Simulation summary

* MgCoO2 (space group Pmn2_1, no. 31), (010) plane strained biaxially by +2%: DFT-PBEsol magnetization M 0.8 μB per atom
* SnGeSiO6 (space group Cc, no. 9): HSE06@PBE calculated smallest direct gap 4.629 eV
* NbMo3S4Se4 (space group P3m1, no. 156): DFT (LDA) DOS within ~0.4 eV of EF 0.205 states/eV per atom
* TaP (space group P-6m2, no. 187), -2.25% (11-20) biaxial strain, out-of-plane dimension fixed: DFT (r2SCAN) mean nearest-neighbor separation 2.487 Å, d_min(P–first shell) 2.487 Å, longest P bond length in the first coordination shell 2.496 Å
* L12 Pt3Ge (space group Pm-3m, no. 221): DFT (r2SCAN) c44 59.10 GPa, νH 0.395, longitudinal wave speed cL in a polycrystal 4.087 km/s, transverse acoustic velocity vT in polycrystalline form 1.706 km/s, Debye temperature ΘD from the average sound velocity 231.6 K
* TiF3, two-dimensional structure: WC magnetization M 0.2 μB per atom
* CuAu-I-type GaAs0.5Sb0.5: DFT-PBE volume 27 Å3/atom
* TiSb (space group Fm-3m, no. 225): PET-OMAD-S (machine-learned potential) relative energy vs. the P63/mmc polymorph 161.2 meV/atom
* Ga4PAs3 (space group Cm): DFT (r2SCAN) hole effective mass mh* harmonically averaged over directions 0.176 mₑ
* CdSnS2 (space group P4/nmm, no. 129): rSCAN calculated Eg 0.0 eV
* Sc2AlN3 (space group P-3m1, no. 164): DFT-PBE c13 87.18 GPa, c33 464.6 GPa, c44 133.6 GPa, νH 0.222, longitudinal wave speed cL in a polycrystal 9.825 km/s, transverse acoustic velocity vT in polycrystalline form 5.874 km/s
* CaPd2Ge2 (space group I4/mmm, no. 139): AM05 DOS within ~0.2 eV of EF 0.508 states/eV per atom
* NbWIr2O8 (space group Pm, no. 6): vdW-DF volume 12 Å3/atom
* InAlCO (space group P6_3mc, no. 186): MACE-MPA-0 (machine-learned potential) volume 13 Å3/atom
* ZrSnS4, two-dimensional structure: hybrid DFT (HSE06) calculated smallest direct gap 1.819 eV
* Ga2NP (space group R3m, no. 160): BLYP volume 17 Å3/atom
* ScMn6Ge6 (space group P6/mmm): DFT-PBEsol DOS within ~0.4 eV of EF 0.561 states/eV per atom, spin polarisation in the vicinity of the Fermi level 8.58 %, maximum atom-resolved spin moment 2.043 μ_B; vs experimental value: ordered moment 1.94 μB (for Mn, 300 K, neutron powder diffraction)
* Ir3MnN (space group Pm-3m, no. 221), at the lattice parameters of Ir3CdN: MS2 DOS within ~0.2 eV of EF 0.896 states/eV per atom, spin polarisation in the vicinity of the Fermi level -3.58 %, maximum atom-resolved spin moment 4.205 μ_B
* ordered KCl0.5Br0.5 (space group C2/m, no. 12), +2.25% shear deformation between [100] and [010]: DFT-PBEsol static dielectric constant ε0 5
* ScLuTa2O8 (space group P2, no. 3), under uniaxial strain of +3% in the [001] direction, other dimensions fixed: DFT-PBE (remark: doubtful) electron band mass 2.75 mₑ
* ordered Ta0.25Nb0.75N (space group P-6m2, no. 187), +1.5% uniaxial deformation along [0001]: PET-OMAD-S (machine-learned potential) volume 11 Å3/atom
* InAl5P2As4 (space group Pmm2, no. 25), (010) plane strained biaxially by +2.4%: PET-OMat-S (machine-learned potential) E_strained − E_unstrained 11.65 meV/atom, mean in-plane normal stress in the tension-positive convention 3.261 GPa
* Au4InSn (space group C2, no. 5): r2SCAN+rVV10 DOS within ~0.2 eV of EF 0.286 states/eV per atom
* HfZr4TiN6 (space group Cm, no. 8), (100) plane strained biaxially by -1.2%: MACE-MPA-0 (machine-learned potential) E_strained − E_unstrained 4.853 meV/atom, mean in-plane normal stress in the tension-positive convention -5.669 GPa